Calculations on Sc2ZnIn (Fm-3m) with DFT-HSE06 (remark: without LO-TO splitting) yield a highest-frequency Γ mode without LO–TO splitting of 213 1/cm.
With r²SCAN+D3(BJ)-ATM, we obtain for scandium vanadate (P2/c) (-2.4% uniaxial strain along [010]) (remark: without LO-TO splitting) a highest-frequency Γ mode without LO–TO splitting of 871 1/cm. In experiments on unstrained ScVO4 (I41/a), the highest zone-centre phonon is 826.1 cm⁻¹ (powder, Raman).
Calculations on Cu₃NbSeTe₃ (R3m) with DFT-PBEsol yield a frequency of the lowest Γ-point optical mode (negative values denote imaginary frequencies) of 63.24 1/cm, a mean clamped-ion dielectric constant of 10.06 and a zero-frequency electronic refractive index (directional average) of 3.172.
Calculations on titanium monoboride (Pnma) with r²SCAN+rVV10 yield a D(E) averaged from about 0.4 eV below to about 0.4 eV above EF of 0.489 states/eV per atom.
Calculations on SrCaPt₃Zn (R3m) with DFT-HSE06 yield a frequency of the lowest Γ-point optical mode (negative values denote imaginary frequencies) of 81.19 1/cm.
With SOGGA, we obtain for AgHg2InSe4 (I-42m) a heat of formation of -0.3 eV/atom.
With MACE-MPA-0 (machine-learned potential), we obtain for zircon-type bismuth vanadate (-0.8% biaxial strain in the (001) plane) a volume of 15 Å3/atom. As measured, unstrained BiVO4 (I41/amd) has a volume of 14.63 Å³/atom (diffraction).
With optB88-vdW, we obtain for ZrSi₃C₄ (R3m) (remark: doubtful: it includes the strain energy of another functional's geometry) a heat of formation of -0.1 eV/atom.
With HISS, we obtain for aluminum phosphate (P2₁) (+2.4% biaxial strain in the (001) plane, other dimensions held) (remark: without LO-TO splitting) a highest-frequency Γ mode without LO–TO splitting of 1309 1/cm.
Calculations on Ba2TiMnSe6 (P-3m1) (+2.25% biaxial strain in the (0001) plane) with r²SCAN+SOC (remark: not the ground state) yield a total magnetic moment per atom of 0.3 μB/atom.
With DFT-PBEsol, we obtain for Na2BiInS4 (P2/m) (remark: without LO-TO splitting) a highest-frequency Γ mode without LO–TO splitting of 274 1/cm.
Calculations on Zn₄InGaO₇ (P6₃/mmc) (-1.2% biaxial strain in the (11-20) plane) with DFT-HSE06 yield a calculated VBM–CBM gap of 2.8 eV. Experiment gives Zn4InGaO7 (amorphous) an optical gap of 2.85 eV (298 K, nominal target composition, film Zn content differs, Tauc plot).